Simulation summary

Measurements on unstrained Ga2Se3 (α, sphalerite, F-43m) find a smallest direct gap of 2.1 eV. With GW (G0W0 from r²SCAN), we obtain for gallium(III) selenide (Ga2Se3) (space group I41md, No. 109) (+1.2% biaxial strain in the (001) plane) a calculated minimum direct band gap of 3.188 eV.

With HSE06, we obtain for LiLa2CuO2S2 (space group P-4m2, No. 115) (-1.6% biaxial strain in the (100) plane) a calculated minimum direct band gap of 3.268 eV.

Experimentally, unstrained TiO2 (anatase, I41/amd) has a smallest direct gap of 3.98 eV (experiment quoted from earlier work). Calculations on anatase titanium dioxide (space group I41/amd, No. 141) (+0.75% uniaxial strain along [100]) with DD-PBE0 yield a calculated minimum direct band gap of 3.904 eV.

Experiment gives TeO2 (alpha-TeO2 (paratellurite), P41212) at ambient pressure a smallest direct gap of 3.79 eV (powder, diffuse reflectance spectroscopy). With HSE06, we obtain for tellurium dioxide (TeO2) (space group Fdd2, No. 43) (at 15 GPa) a calculated minimum direct band gap of 5.203 eV.

With DD-RSH-CAM, we obtain for molybdenum dinitride (MoN2) (space group P63/mmc, No. 194) (+2.4% uniaxial strain along [11-20]) a calculated minimum direct band gap of 1.348 eV.

With LDA+SOC, we obtain for Li6S2Se (space group I4/mmm) (+0.75% biaxial strain in the (001) plane) a calculated minimum direct band gap of 3.181 eV.

Calculations on SrCaBr4 (space group Cmmm, No. 65) (on the lattice of SrCaCl4) with GW (G0W0 from r²SCAN) yield a calculated minimum direct band gap of 7.555 eV.

Calculations on RbCa2Cl5 (space group Immm, No. 71) (at 4.5 GPa) with ωB97X yield a calculated minimum direct band gap of 11.49 eV.

Calculations on InAl3PAs3 (space group Pmm2, No. 25) (at 4 GPa) with r2SCAN yield a calculated minimum direct band gap of 1.623 eV.

Experiment gives unstrained SrO (NaCl type, Fm-3m) a smallest direct gap of 5.79 eV (single crystal, 2 K, direct gap at X point). With r2SCAN, we obtain for NaCl-type strontium oxide (+1.5% uniaxial strain along [001]) a calculated minimum direct band gap of 3.810 eV.

With PBEsol, we obtain for ScInN2 (space group I41/amd, No. 141) (+1.5% biaxial strain in the (001) plane) a calculated minimum direct band gap of 1.865 eV.

With r2SCAN, we obtain for BaCa2Br6 (space group P-31m, No. 162) (+2.4% uniaxial strain along [0001], other dimensions held) a calculated minimum direct band gap of 5.448 eV.

With HSE06, we obtain for NaGeSb (space group P3m1, No. 156) a calculated minimum direct band gap of 0.933 eV.

Calculations on Li3Ag2AuF6 (space group C2/m, No. 12) with HISS+SOC yield a calculated minimum direct band gap of 4.046 eV, a Voigt–Reuss–Hill shear modulus of 16.92 GPa, a polycrystalline Young's modulus (Hill) of 45.97 GPa, a Poisson's ratio (Voigt–Reuss–Hill average) of 0.358, a longitudinal wave speed c_L in a polycrystal of 3.530 km s⁻¹ and a speed of sound (shear waves, polycrystal) of 1.659 km s⁻¹.

With r2SCAN, we obtain for NaMg4PAs2 (space group P4/mmm, No. 123) a calculated minimum direct band gap of 1.555 eV.

Calculations on pyrite-type SnN2 with optB88-vdW yield a calculated minimum direct band gap of 0.967 eV.

With HSE06+D3(BJ), we obtain for Mg2In2Se5 (space group P-3m1, No. 164) a calculated minimum direct band gap of 1.516 eV.

Calculations on KTlAu4Nb2S8 (space group Pm) with vdW-DF3-opt2 yield a calculated minimum direct band gap of 1.441 eV.

With HSE06+D3(BJ), we obtain for ZnBiI (space group Cmcm, No. 63) (-0.8% uniaxial strain along [001]) a calculated minimum direct band gap of 0.616 eV.

With B3PW91, we obtain for AgTlSnCl5F (space group P1, No. 1) a calculated minimum direct band gap of 4.089 eV.

With optB88-vdW, we obtain for AgAl2O3Br (space group Cm) a calculated minimum direct band gap of 0.678 eV.

Calculations on RbCuS (space group P63/mmc) with HSE06 yield a calculated minimum direct band gap of 1.517 eV, a hole effective mass (harmonic mean over directions) of 0.370 m_e, a Voigt–Reuss–Hill shear modulus of 25.87 GPa, a polycrystalline Young's modulus (Hill) of 64.10 GPa, a C11 of 98.08 GPa and a C12 of 31.84 GPa.

With BEEF-vdW, we obtain for Ba2Y2O5 (space group C2/m) (-3% uniaxial strain along [100]) a calculated minimum direct band gap of 3.091 eV.

Measurements on MgMoO4 (C2/m) find an optical gap of 4.97 eV (the energy at which the edge's Urbach tails converge, from 100 to 500 K, by optical absorption, on a single crystal). Calculations on MgMoO4 (space group I41/a) with HSE06 yield a calculated minimum direct band gap of 3.959 eV.